How well do first-principles methods describe Rb3SbSe3 (P213)?

Volume: calculated: r2SCAN meta-GGA 38.32 Å³/atom; HSEsol 36.94 Å³/atom; r2SCAN+rVV10 36.74 Å³/atom | experiment: 37.37 Å³/atom (diffraction)